Computed values

Calculations on hexagonal ZnIn2S4 [P-3m1] with r²SCAN+rVV10 yield a bulk elastic modulus of 39 GPa.

Calculations on Ti8C2N3 [R-3m] with r²SCAN yield a bulk elastic modulus of 199 GPa.

With r²SCAN, we obtain for tetragonal LaFe4Al8 [I4/mmm] a bulk elastic modulus of 107 GPa.

Calculations on BaZr4Te8 [P-3m1] with r²SCAN+rVV10 yield a bulk elastic modulus of 28 GPa.

With r²SCAN+rVV10, we obtain for rhombohedral In3TeSe3 [R-3] a bulk elastic modulus of 32 GPa.

Calculations on trigonal Th2N2S [P-3m1] with r²SCAN yield a bulk elastic modulus of 129 GPa.

With r²SCAN, we obtain for AgSn2Te3 [Immm] a bulk elastic modulus of 50 GPa.

With r²SCAN, we obtain for orthorhombic PdSe2 [Pbca] a bulk elastic modulus of 34 GPa.

With r²SCAN+U+rVV10, we obtain for trigonal BaCoO2 [P3121] a bulk elastic modulus of 94 GPa.

With r²SCAN+rVV10, we obtain for NaRhBi [Pnma] a bulk elastic modulus of 69 GPa.

With r²SCAN, we obtain for triclinic ScCrOTe2 [P-1] a bulk elastic modulus of 28 GPa.

Calculations on hexagonal YRhSn [P-62m] with r²SCAN yield a bulk elastic modulus of 116 GPa.

With r²SCAN, we obtain for cubic Gd3YO6 [Ia-3] a bulk elastic modulus of 143 GPa.

Calculations on cubic Ti2WGa [Fm-3m] with r²SCAN yield a bulk elastic modulus of 170 GPa.

With r²SCAN, we obtain for B1 LaSb a bulk elastic modulus of 56 GPa. As measured, it has a bulk modulus of 71.5 GPa (powder, high-pressure X-ray diffraction).

With r²SCAN+rVV10, we obtain for monoclinic BiSe2 [C2/m] a bulk elastic modulus of 32 GPa.